* Hf2ZrSe6 (space group No. 12): HSE06@PBE calculated smallest direct gap 1.338 eV
* GeSe (space group R-3m), sheet, 2 layers: HSE06 hybrid DFT calculated smallest direct gap 1.294 eV, hole effective mass (harmonic mean over directions) 0.249 m₀ [observed: GeSe (Pnma): smallest direct gap 1.52 eV (nanostructure, 4 layers, diffuse reflectance)]
* (001) RbSb surface (space group No. 19), 6.4 Å slab: GGA-PBEsol calculated smallest direct gap 0.918 eV [observed: bulk RbSb (P212121): band gap 0.88 eV]
* (010) Ba2TiS3Se surface (space group No. 71), 4.9 Å slab: HISS calculated smallest direct gap 2.639 eV
* (001) Ca2NbN3 surface (space group No. 15), 7.9 Å slab: HSE06 hybrid DFT calculated smallest direct gap 2.696 eV
* (100) ordered CuIn0.5Al0.5Te2 surface (space group No. 82), 12.2 Å slab: HSE06 hybrid DFT calculated smallest direct gap 1.787 eV
* (110) CaCl2-type PtO2 surface, 6.4 Å slab: HSE12 calculated smallest direct gap 1.066 eV
* ThZrTiO6 (space group Cm): HSE06 hybrid DFT calculated smallest direct gap 5.123 eV
* HPN2 (space group No. 19): HISS calculated smallest direct gap 7.082 eV
* (110) RbAlO2 surface (space group No. 122), 7.9 Å slab: HSE06 hybrid DFT calculated smallest direct gap 4.301 eV
* ordered ZnSn0.5Ge0.5As2 (space group No. 82): HSE06 hybrid DFT calculated smallest direct gap 0.826 eV
* (010) ordered In0.5Ga0.5P0.5As0.5 surface (space group No. 25), 18.3 Å slab: HSE06 hybrid DFT calculated smallest direct gap 1.361 eV
* (100) Ag2CuInSe4 surface (space group No. 121), 3.6 Å slab: GGA-PBEsol (remark: doubtful: the gap is so narrow that the bands may be crossed or inverted) calculated smallest direct gap 0.284 eV
* Sn2PtS6 (space group No. 12): rVV10 calculated smallest direct gap 1.337 eV
* AsSeCl (space group No. 156): mTASK calculated smallest direct gap 1.937 eV
* ordered Sb2S0.5Te2.5 (space group No. 8): HSEsol calculated smallest direct gap 0.358 eV
* (11-20) YGaN2 surface (space group No. 156), 5.3 Å slab: rVV10 calculated smallest direct gap 1.017 eV
* USbAsO6 (space group Cm): r2SCAN+D3(BJ)-ATM calculated smallest direct gap 1.611 eV
* Cs4RbCuSb2 (space group R-3m): r2SCAN-L calculated smallest direct gap 1.238 eV
* (100) ordered Cd0.6Zn0.4S0.6Se0.4 surface (space group No. 44), 4.0 Å slab: HISS calculated smallest direct gap 3.301 eV
* Ga2Te5 (space group No. 36), two-dimensional (2D) nanosheet, 2L: HSE12s calculated smallest direct gap 1.432 eV [observed: Ga2Te5 (I4/m): smallest direct gap 1.36 eV (film, optical absorption corrected for scattering)]
* (001) ZnSiO3 surface (space group No. 62), 9.6 Å slab: r2SCAN+rVV10 calculated smallest direct gap 3.453 eV
* (11-20) La2LuScO6 surface (space group No. 187), 5.6 Å slab: GGA-PBEsol calculated smallest direct gap 2.738 eV
* YSc2In2N5 (space group No. 139): GGA-PBEsol calculated smallest direct gap 0.428 eV
* (110) Ca2CdAs2 surface (space group No. 36), 12.4 Å slab: HSEsol calculated smallest direct gap 1.234 eV [observed: bulk Ca2CdAs2 (Cmc21): band gap 1.0 eV (UV/vis absorption)]
* YFBr2 (space group No. 194), two-dimensional (2D) nanosheet, 2L: HSE06+D3 calculated smallest direct gap 5.201 eV
* HgNO3I (space group No. 62), two-dimensional (2D) nanosheet, 2L: HSE06+D3 calculated smallest direct gap 3.824 eV
* KZnP, (11-20) surface slab, film thickness ~10 Å, plane indexed on the ordered lattice: HSE06 hybrid DFT calculated smallest direct gap 1.799 eV
* YAsS4 (space group No. 2), two-dimensional (2D) nanosheet, 1-layer: HSE06+D3 calculated smallest direct gap 2.882 eV
* (10-11) ZrBr2 surface (space group No. 148), 14.5 Å slab: HSE06 hybrid DFT calculated smallest direct gap 0.722 eV
* (010) LaTl5Te4 surface (space group No. 12), 6.9 Å slab: N12 calculated smallest direct gap 0.816 eV
* Cd5S2SeTe2 (space group Cm), (010) surface, 4.3 Å film: HISS+SOC calculated smallest direct gap 3.132 eV